C3NbVW (Imm2, no. 44); PBEsol; average volume per atom: 10.0 A^3/atom
ZnCd2STe2 (P3m1); N12; enthalpy of formation: -0.35 eV per atom
HgNa2O2 (I4/mmm, no. 139), uniaxial [100] strain of -1.5%, laterally clamped; PBEsol+D3; strain energy Es: 0.850 meV per atom; uniaxial tensile stress (negative in compression): -1.288 GPa
RuPtGaGe (F-43m); HSE12s; calculated Eg: 0.00 eV
ScRh3 (Pm-3m); r²SCAN; average volume per atom: 14.8 A^3/atom; vs measured: volume 14.83 Å³/atom (diffraction)
GaZn2Zr (I4/mmm, no. 139), in the ZrGaAl2 lattice; PBEsol (remark: without LO-TO splitting); top zone-centre optical mode: 235 1/cm
MgZn2Ir (Fm-3m); PBEsol; density of states within about 0.2 eV of the Fermi energy: 0.367 states/eV per atom; mean Fermi speed: 8.332 10⁵ m/s; unscreened plasma energy averaged over polarisation directions: 7.108 eV; ρ × λ (directional average): 8.705 10⁻¹⁶ Ω m²
AgInSr (Imm2, no. 44), ε_biax = -1.5% in the (001) plane; PET-OMAD-S (machine-learned potential); average volume per atom: 26.2 A^3/atom
alpha-CdO4S, pressurized to 4 GPa; HSE06; calculated Eg: 5.43 eV
MgTa2S6 (C2/m); MS0 (remark: doubtful); hole effective mass mh* harmonically averaged over directions: 1.777 m0
Cu2Ga2ScY (P-3m1, no. 164), pressurized to 6 GPa; r²SCAN (remark: without LO-TO splitting); top zone-centre optical mode: 263 1/cm
Al2B3As3Sb2 (Imm2), at 16 GPa; HISS; average volume per atom: 16.4 A^3/atom
BiSb7 (R3m, no. 160); HSE06; polycrystalline transverse sound velocity: 1.877 km/s; Debye temperature ΘD from the average sound velocity: 195.0 K
Cu2Hf3Pt (P4/mmm, no. 123); TM (remark: doubtful: the cell isn't fully relaxed); average volume per atom: 16.8 A^3/atom
AcRb2S4Y (P2/m, no. 10), in the Rb2AcYSe4 lattice; TPSSh; calculated minimum vertical band gap: 3.455 eV
MgHf2C (R-3m); r²SCAN; enthalpy of formation: -0.58 eV per atom
Ti2MoAl5 (Pmm2); HSE06; calculated Eg: 0.00 eV
CsCl-type CsI (Pm-3m, no. 221); PBEsol; calculated minimum vertical band gap: 3.902 eV; vs measured: band gap 6.3 eV (B2 (CsCl-type))
Mg2Pb3Se2Te3 (Imm2, no. 44); HSE06; calculated minimum vertical band gap: 1.367 eV
antiperovskite OPbSr3 (Pm-3m, no. 221), ε_biax = +2% in the (110) plane; r²SCAN; lowest zone-center optical phonon frequency (negative if imaginary): 56.58 1/cm
Zr4RuAlC2 (P-6m2); HSE06; average volume per atom: 16.3 A^3/atom
Li5CuO4 (C2/m), -1.5% biaxial strain in the (100) plane; MACE-MPA-0 (machine-learned potential) (remark: without LO-TO splitting); top zone-centre optical mode: 595 1/cm
BeMg3S3Te (R3m, no. 160); PBEsol; static dielectric constant: 7.9
Al2InIr3 (P4/mmm, no. 123); PBEsol; ρλ perpendicular to the c-axis: 16.34 10⁻¹⁶ Ω m²; c-axis resistivity–mean free path product: 10.17 10⁻¹⁶ Ω m²; VRH Poisson's ratio: 0.304; polycrystalline longitudinal sound velocity: 5.015 km/s; polycrystalline transverse sound velocity: 2.660 km/s; Debye temperature ΘD from the average sound velocity: 363.3 K
Cd2Pb3S3Se2 (Imm2, no. 44), in the Cd2Hg3S3Se2 lattice; PET-OMAD-S (machine-learned potential) (remark: without LO-TO splitting); top zone-centre optical mode: 349 1/cm
AlCu2Y (R-3m, no. 166); PET-MAD-S 1.6 (machine-learned potential); elastic constant C44: 44.75 GPa; VRH Poisson's ratio: 0.263; polycrystalline longitudinal sound velocity: 4.865 km/s; polycrystalline transverse sound velocity: 2.761 km/s; Debye temperature ΘD from the average sound velocity: 351.7 K
ordered Cd0.4Zn0.6Se0.8Te0.2 (Imm2, no. 44), in the Mg2Zn3Se4Te lattice; HSE06; calculated minimum vertical band gap: 1.630 eV
AgAuCa2O4 (C2/m, no. 12); AM05; calculated minimum vertical band gap: 1.263 eV
AuZr (P4/nmm, no. 129); TM; average volume per atom: 19.5 A^3/atom
SrSiN2 (I-42d); GLLB-SC; hole effective mass mh* harmonically averaged over directions: 1.600 m0
CsCa2TaO5 (Immm), on the lattice of RbCa2TaO5; LDA; calculated minimum vertical band gap: 3.208 eV
ordered Ga0.4Al0.6P0.6As0.4 (R3m, no. 160), ε_biax = -1% in the (0001) plane; r²SCAN; εzz (z normal to the (0001) plane): 0.478 %